Simulation summary

When NiAu2Si [I-4m2] is calculated with PET-OMat-S (machine-learned potential), the atomic volume is 15.0 Å³/atom.
When GeTe3 [P4/mmm, No. 123] is calculated with DFT (PBEsol), the atomic volume is 28.9 Å³/atom.
When Al2CuRh [P4/mmm, No. 123] is calculated with DFT-LDA, the atomic volume is 12.7 Å³/atom.
When Al2O3 (C2/m) at ambient pressure is measured, the volume is 9.37 Å³/atom (diffraction). We ran r2SCAN meta-GGA on theta-aluminum oxide (P = 4.5 GPa) and found that its atomic volume is 9.2 Å³/atom.
We ran r2SCAN meta-GGA on Al6C3STe2 [C2, No. 5] and found that its atomic volume is 17.6 Å³/atom.
When AlAs2B [Pmm2, No. 25] (ε_biax = -1.5% in the (001) plane) is calculated with r2SCAN meta-GGA, the atomic volume is 17.7 Å³/atom.
We ran r2SCAN meta-GGA on Al4Pb [I4/m, No. 87] and found that its atomic volume is 19.6 Å³/atom.
We ran r2SCAN+SOC on AlSbTi [P4/nmm, No. 129] and found that its atomic volume is 19.5 Å³/atom.
When O9Te4 (R-3) is measured, the volume is 13.97 Å³/atom (diffraction). When O9Te4 [R-3, No. 148] is calculated with MACE-MPA-0+D3(BJ) (machine-learned potential), the atomic volume is 14.4 Å³/atom.
We ran r2SCAN meta-GGA on Ga3In2N4Sb [Imm2, No. 44] and found that its atomic volume is 17.0 Å³/atom.
We ran DFT (PBEsol) on MgZn4Te5 [R-3m] and found that its atomic volume is 23.3 Å³/atom.
When Zr2Si3C4Ge [I-4m2] is calculated with HSE06 hybrid DFT, the atomic volume is 14.4 Å³/atom.
We ran rVV10 on ordered GaSn0.75Ge0.25Se [Cm, No. 8] and found that its atomic volume is 28.7 Å³/atom.
We ran r2SCAN meta-GGA on FGaK2O2 [P-3m1, No. 164] and found that its atomic volume is 13.4 Å³/atom.
We ran r2SCAN+D3(BJ)-ATM on ruthenium monoboride [I41md, No. 109] and found that its atomic volume is 10.1 Å³/atom.
We ran HISS on InIr2Y2 [Immm, No. 71] and found that its atomic volume is 21.2 Å³/atom.
When Ga3LaNi [I4mm, No. 107] is calculated with AM05, the atomic volume is 18.3 Å³/atom.
We ran SevenNet-0 (machine-learned potential) on Co2NbPt [Fm-3m, No. 225] and found that its atomic volume is 13.7 Å³/atom.
We ran r2SCAN meta-GGA on Ga3Pd2 [P-3m1, No. 164] and found that its atomic volume is 16.2 Å³/atom.
When AlNOZn [Pca21, No. 29] is calculated with r2SCAN+D3(BJ), the atomic volume is 10.9 Å³/atom.
When Y2Rh [Fm-3m] is calculated with r2SCAN meta-GGA (remark: doubtful: this method may have relaxed the cell to another structure than the given one), the atomic volume is 26.3 Å³/atom.
We ran DFT-LDA on Ca8SnGeP2 [I4/mmm] (at 3 GPa) and found that its atomic volume is 26.6 Å³/atom.
When BaFeO3 (R3m) is measured, the volume is 13.08 Å³/atom (293 K, diffraction). When cubic BaFeO3 [Pm-3m] is calculated with HSE06 hybrid DFT, the atomic volume is 12.2 Å³/atom.
When ZrTiGeS6 [P3m1] is calculated with r2SCAN+rVV10, the atomic volume is 20.6 Å³/atom.
We ran HSE06 hybrid DFT on HfMgPd [P4/nmm, No. 129] and found that its atomic volume is 18.6 Å³/atom.
When LaNRu2Si2 [I4/mmm, No. 139] (+3% strain applied along the [110] axis) is calculated with DFT (PBEsol), the atomic volume is 16.0 Å³/atom.
When W2IrCo [I4/mmm] is calculated with DFT (PBEsol), the atomic volume is 13.8 Å³/atom.
We ran DFT (PBEsol) on ScFe2In [Fm-3m] and found that its atomic volume is 15.1 Å³/atom.
We ran HSE06+D3(BJ) on ordered Si0.5Ge0.5S2 [I41/a, No. 88] and found that its atomic volume is 20.7 Å³/atom.
We ran PET-MAD-S 1.6 (machine-learned potential) on Ag2AlSr [R-3m, No. 166] and found that its atomic volume is 24.7 Å³/atom.
We ran r2SCAN+D3(BJ)-ATM on Bi3AsO4F4 [P1] and found that its atomic volume is 17.0 Å³/atom.
When Mg2Pb4TeSSe4 [C2/m] is calculated with r2SCAN+rVV10, the atomic volume is 26.6 Å³/atom.